First-principles data

formula, space group, functional, result, measured
cadmium pyrovanadate, No. 12, DFT-HSE06, calculated least direct gap 4.20 eV, -
TlSO3F, Pnma, DFT-HSE06, calculated least direct gap 6.25 eV; calculated band gap with spin-orbit coupling 5.87 eV; density 4.78 g/cm³; energy above competing phases -77 meV/atom, -
AcTaO4, No. 36, DFT-HSE06, calculated least direct gap 4.93 eV; calculated band gap with spin-orbit coupling 4.74 eV; density 9.20 g/cm³; energy above competing phases -79 meV/atom, -
scandium sesquisulfide, No. 70, r2SCAN+rVV10, calculated least direct gap 1.33 eV, "optical gap = 2.53 eV (at an unstated temperature, by diffuse reflectance, on a powder)"
Tl3YS3, No. 11, DFT-HSE06, calculated least direct gap 2.27 eV, -
CuAu-I ordered In0.5Ga0.5As, No. 115, DFT-HSE06, calculated least direct gap 0.71 eV; calculated band gap with spin-orbit coupling 0.58 eV, "In0.5Ga0.5As (alloy): band gap = 0.8 eV (polycrystal, 100 K, direct, n = 5e16 to 2.5e18 cm-3, photoconductivity); In0.5Ga0.5As (alloy, F-43m): band gap = 0.75 eV"
AgCd2AlTe4, No. 121, DFT-HSE06, calculated least direct gap 1.83 eV; calculated band gap with spin-orbit coupling 1.58 eV, -
Cu2TcCl6, No. 148, DFT-HSE06, calculated least direct gap 1.93 eV, -